Benchmark for Ti2CS MAX phase

Poisson's ratio: calculated: revPBE+D3 0.195; r²SCAN+rVV10 0.202; DFT (PBEsol) 0.203; OFR2 0.206; DFT (PBE) 0.203; DFT (r2SCAN) 0.201; optB86b-vdW 0.203; HSEsol 0.204; PBE+D3 0.2; r²SCAN0 0.215; RPBE 0.2; PBE0 0.215; DFT (LDA) 0.206; hybrid DFT (HSE06) 0.203 | lab: 0.16 (211 MAX phase)
Band gap: calculated: DFT (PBEsol) 0.00 eV; optB86b-vdW 0.00 eV; revTPSS 0.00 eV; WC 0.00 eV; rSCAN 0.00 eV; PW91 0.00 eV; DFT (LDA) 0.00 eV; DFT (PBE) 0.00 eV; optB88-vdW 0.00 eV; r²SCAN+rVV10 0.00 eV; vdW-DF-cx 0.00 eV; PW91+SOC 0.00 eV; RPBE 0.00 eV; DFT (r2SCAN) 0.00 eV | lab: 0 eV (MAX phase, a metal, no gap)
Longitudinal speed of sound: calculated: DFT (r2SCAN) 8.99 km/s; revPBE+D3 9.12 km/s; r²SCAN+rVV10 9.06 km/s; RPBE 8.61 km/s; SCAN 9.04 km/s; LAK 8.98 km/s; DFT (PBEsol) 9.02 km/s; DFT (LDA) 9.17 km/s; r²SCAN+D4 9.05 km/s; BEEF-vdW 8.73 km/s; optB86b-vdW 8.91 km/s; vdW-DF3-opt2 8.93 km/s; rev-vdW-DF2 8.9 km/s; DFT (PBE) 8.78 km/s | lab: 8200 m/s, or 8.2 km/s (polycrystal)
Resistivity at 300 K: calculated: DFT (PBEsol) 14.81 μΩ cm | lab: 52 μΩ cm (MAX phase, 300 K, residual resistivity ratio 2.3)
Transverse speed of sound: calculated: DFT (PBE) 5.36 km/s; DFT (PBEsol) 5.5 km/s; r²SCAN+D3 5.58 km/s; BLYP 5.15 km/s; revPBE 5.3 km/s; rev-vdW-DF2 5.43 km/s; LAK 5.52 km/s; RPBE 5.27 km/s; SCAN 5.53 km/s; vdW-DF2 5.07 km/s; vdW-DF3-opt2 5.45 km/s; DFT (LDA) 5.58 km/s; OFR2 5.45 km/s; DFT (r2SCAN) 5.5 km/s | lab: 5248 m/s, or 5.248 km/s (polycrystal); 5.2 km/s (hexagonal 211 MAX phase, ceramic, 300 K, ultrasonic echo-pulse)